DFT results

Calculations on HfTaW4 (space group F-43m) (on the lattice of HfZrW4) with DFT (PBEsol) yield a density of states within about 0.2 eV of the Fermi level of 0.472 states/eV per atom.
Calculations on Zr2CoCu (space group Pm) (-0.75% uniaxial strain along [001]) with DFT (PBEsol) yield a density of states within about 0.2 eV of the Fermi level of 0.902 states/eV per atom and a mean Fermi velocity of 2.306 10⁵ m/s.
With DFT (PBE), we obtain for ordered Zr0.5Ti0.5WSi2 (space group Pmm2) (-0.5% biaxial strain in the (100) plane) a density of states within about 0.2 eV of the Fermi level of 0.474 states/eV per atom, an energy relative to the unstrained cell of 0.910 meV/atom and a mean in-plane stress, positive in tension of -1.516 GPa.
With PBEsol+D3(BJ), we obtain for Ag2CdSn (space group P3m1) a density of states within about 0.2 eV of the Fermi level of 0.352 states/eV per atom and a mean Fermi velocity of 8.837 10⁵ m/s.
Calculations on ZrNi3 (space group Pm-3m) with DFT-LDA (remark: doubtful: the average over energy may be far from the value at the Fermi level itself, and can even change the other way) yield a density of states within about 0.2 eV of the Fermi level of 0.997 states/eV per atom and a mean Fermi velocity of 1.247 10⁵ m/s.
Calculations on TiPdGe (space group P-62m) with DFT (PBEsol) yield a density of states within about 0.2 eV of the Fermi level of 0.513 states/eV per atom.
Calculations on SrLaFe2O6 (space group P4/mmm) (spins alternating (001) planes) with DFT (PBEsol) (remark: doubtful) yield a density of states within about 0.2 eV of the Fermi level of 0.663 states/eV per atom and an energy relative to the ferromagnetic start of 185.0 meV per Fe atom.
Calculations on Zn2SSe (space group R-3m) with DFT-LDA yield a density of states within about 0.2 eV of the Fermi level of 0.241 states/eV per atom and a mean Fermi velocity of 4.269 10⁵ m/s.
Calculations on CuPS2 (space group Amm2) with DFT (PBE) yield a density of states within about 0.2 eV of the Fermi level of 0.314 states/eV per atom and a mean Fermi velocity of 5.194 10⁵ m/s.
Calculations on InAlGe (space group P63/mmc) with PBE+D3 (remark: doubtful) yield a density of states within about 0.2 eV of the Fermi level of 0.409 states/eV per atom.
Calculations on SiGa (space group F-43m) with r2SCAN meta-GGA yield a density of states within about 0.2 eV of the Fermi level of 0.560 states/eV per atom and a mean Fermi velocity of 7.994 10⁵ m/s.
Calculations on MnBi (space group P63/mmc) with DFT-LDA yield a density of states within about 0.2 eV of the Fermi level of 0.996 states/eV per atom, a mean Fermi velocity of 3.166 10⁵ m/s, a spin polarisation near the Fermi level of -37.00 % and a largest spin moment on one atom of 3.019 μB. Experimentally, it has an ordered moment of 4.18 μB (for Mn, 10 K, neutron powder diffraction).
Calculations on NaTiS2 (space group R-3m) with DFT (PBEsol) yield a density of states within about 0.2 eV of the Fermi level of 0.597 states/eV per atom and a mean Fermi velocity of 3.203 10⁵ m/s.
Calculations on TiCo (space group Pm-3m) with vdW-DF-cx yield a density of states within about 0.2 eV of the Fermi level of 1.349 states/eV per atom, a mean Fermi velocity of 3.155 10⁵ m/s, a spin polarisation near the Fermi level of -2.75 % and a largest spin moment on one atom of 0.164 μB.
Calculations on LiHg3 (space group P63/mmc) (+3.6% biaxial strain in the (0001) plane) with r2SCAN meta-GGA yield a density of states within about 0.2 eV of the Fermi level of 0.283 states/eV per atom.
Calculations on RhGe (space group Pm-3m) (+6.75% shear strain between [110] and [001]) with SCAN yield a density of states within about 0.2 eV of the Fermi level of 1.050 states/eV per atom, a mean Fermi velocity of 3.721 10⁵ m/s, an energy relative to the unstrained cell of 9.127 meV/atom and a shear stress of 2.965 GPa.
With RPBE, we obtain for Mo2N (space group P63/mmc) a density of states within about 0.2 eV of the Fermi level of 0.819 states/eV per atom.
Calculations on Ta2Nb3CN4 (space group Amm2) with revPBE yield a density of states within about 0.2 eV of the Fermi level of 0.330 states/eV per atom.
Calculations on MoNbRu2 (space group I4/mmm) with DFT (PBE) yield a density of states within about 0.2 eV of the Fermi level of 1.208 states/eV per atom and a mean Fermi velocity of 4.547 10⁵ m/s.
Calculations on LaCoO3 (space group Imma) (-1.5% biaxial strain in the (010) plane) with DFT (PBEsol) yield a density of states within about 0.2 eV of the Fermi level of 0.690 states/eV per atom, a spin polarisation near the Fermi level of -65.24 %, a largest spin moment on one atom of 1.091 μB, an energy relative to the unstrained cell of 4.561 meV/atom and a mean in-plane stress, positive in tension of -4.566 GPa.
Calculations on Cu3Au-type PdCu3 with r2SCAN meta-GGA yield a density of states within about 0.2 eV of the Fermi level of 0.335 states/eV per atom.
With DFT-LDA, we obtain for Cu (space group Fm-3m) a density of states within about 0.2 eV of the Fermi level of 0.287 states/eV per atom, a mean Fermi velocity of 11.18 10⁵ m/s, a shear modulus (Hill average) of 63.82 GPa, a Young's modulus (Hill average) of 172.1 GPa, an elastic constant C11 of 232.9 GPa and an elastic constant C12 of 167.7 GPa. Experiment gives it a shear modulus of 46 GPa (298 K, annealed), a Young's modulus of 117 GPa (hard temper), a C11 of 170.2 GPa (single crystal) and a C12 of 121.4 GPa (A1, single crystal, 298 K, adiabatic).
Calculations on ordered Zr0.5Ti0.5NbN2 (space group R3m) (-1% biaxial strain in the (0001) plane) with r2SCAN meta-GGA yield a density of states within about 0.2 eV of the Fermi level of 0.400 states/eV per atom and a mean in-plane stress, positive in tension of -4.634 GPa.
Calculations on NbCoAl2 (space group I-4m2) with DFT (PBEsol) yield a density of states within about 0.2 eV of the Fermi level of 0.762 states/eV per atom and a mean Fermi velocity of 2.636 10⁵ m/s.
Calculations on In (space group Im-3m) with DFT (PBE) yield a density of states within about 0.2 eV of the Fermi level of 0.470 states/eV per atom and a mean Fermi velocity of 14.53 10⁵ m/s.
Calculations on Sb4PAs3 (space group Pmm2) (on the lattice of In4PAs3) with SCAN yield a density of states within about 0.2 eV of the Fermi level of 0.495 states/eV per atom.
Calculations on cubic perovskite SrNbO3 (space group Pm-3m) with DFT (PBE) yield a density of states within about 0.2 eV of the Fermi level of 0.250 states/eV per atom.
Calculations on VPdSi (space group P-62m) with DFT (PBE) (remark: not the ground state) yield a density of states within about 0.2 eV of the Fermi level of 0.724 states/eV per atom, a spin polarisation near the Fermi level of 25.15 % and a largest spin moment on one atom of 1.105 μB.
With DFT (PBE), we obtain for Cu2Co3 (space group P-3m1) a density of states within about 0.2 eV of the Fermi level of 1.315 states/eV per atom, a spin polarisation near the Fermi level of -82.20 %, a largest spin moment on one atom of 1.713 μB, a Drude plasma energy (mean over directions) of 4.506 eV, a Drude plasma energy (in the basal plane) of 4.369 eV and a Drude plasma energy (along c) of 4.769 eV.
Calculations on FePtPd3Ni3 (space group P-4m2) (+2.25% shear strain between [001] and [100]) with DFT-LDA yield a density of states within about 0.2 eV of the Fermi level of 1.317 states/eV per atom, a spin polarisation near the Fermi level of -66.22 % and a largest spin moment on one atom of 3.174 μB.
Calculations on Hf3CrN4 (space group Pm-3m) (on the lattice of Hf3TiN4) with DFT (PBE) yield a density of states within about 0.2 eV of the Fermi level of 0.301 states/eV per atom, a spin polarisation near the Fermi level of 15.35 %, a shear modulus (Hill average) of 159.1 GPa, a Young's modulus (Hill average) of 394.3 GPa, an elastic constant C11 of 535.1 GPa and an elastic constant C12 of 110.5 GPa.
Calculations on HfZn2Al (space group P4/mmm) with DFT-LDA yield a density of states within about 0.2 eV of the Fermi level of 0.296 states/eV per atom and a mean Fermi velocity of 6.812 10⁵ m/s.